Computed values

We ran DFT-PBEsol on Fe (No. 139) and found that its atomic volume is 10.2 Å^3/atom. Experiment gives Fe (Im-3m) a volume of 11.70 Å³/atom (8 K, diffraction).